Calculated properties

We ran r2SCAN0 on NaTlSe2 (space group R3m) and found that its calculated band gap is 1.54 eV. When Cu3Ir4Ge2 (space group P-3m1) is calculated with r2SCAN+SOC, the energy of formation is -0.03 eV per atom. We ran vdW-DF-cx on Ba2PtCuN (space group P4/mmm) and found that its volume is 24.5 Å³ per atom. We ran DFT-PBEsol on YAgCuIn (space group F-43m) and found that its resistivity at 300 K is 19.2 μΩ cm. We ran DFT-PBEsol on InAl2GaP2Sb2 (space group Pm) and found that its bulk modulus is 62 GPa. When Zr6Cr3Ir2Au (space group Cmmm) is calculated with DFT-r2SCAN, the density of states within about 0.4 eV of the Fermi level is 0.693 states/eV per atom, the spin polarisation near the Fermi level is -38.63 % and the largest spin moment on one atom is 2.698 μB. We ran DFT-r2SCAN on VMn2Al (space group I4/mmm) (remark: doubtful) and found that its net moment is 1.05 μB per atom. Measurements on VMn2Al (Fm-3m) find a saturation moment per atom of 0.475 μB (4.2 K, magnetisation). When Sr2BaPbTe4 (space group P2/m) is calculated with DFT-PBEsol, the hole mass (harmonic mean over directions) is 0.516 m_e, the shear modulus (Hill average) is 20.08 GPa, the Young's modulus (Hill average) is 50.90 GPa, the Poisson's ratio (Hill average) is 0.268 and the longitudinal speed of sound in a polycrystal is 3.307 km/s. We ran PET-OMAD-S (machine-learned potential) on GaB3Sb2As2 (space group Cm) (-1% uniaxial strain along [010]) and found that its energy relative to the unstrained cell is 0.732 meV/atom and its uniaxial stress, positive in tension is -1.408 GPa. When BaMg2ZnGa (space group I4mm) is calculated with r2SCAN+D3(BJ)-ATM, the energy of formation is -0.27 eV per atom. When BeCd2Se3 (space group P3m1) is calculated with r2SCAN+D3(BJ)-ATM, the volume is 24.5 Å³ per atom. We ran vdW-DF2 on Ge3S2Se4 (space group P-3m1) and found that its density of states within about 0.2 eV of the Fermi level is 0.429 states/eV per atom. When ZnCdSn3O8 (space group Cm) is calculated with DFT-HSE06, the calculated smallest direct gap is 2.988 eV. We ran PET-OMAD-S (machine-learned potential) on Mg5AsP7 (space group Cm) and found that its energy of formation is -0.42 eV per atom. When Zr2Al (space group I4/mmm) is calculated with DFT-r2SCAN, the resistivity at 300 K is 32.0 μΩ cm. Experiment gives Zr2Al (phase not stated) a resistivity of 80 μΩ cm (293 K). When InBN2 (space group P-4m2) is calculated with DFT-r2SCAN, the hole mass (harmonic mean over directions) is 0.345 m_e.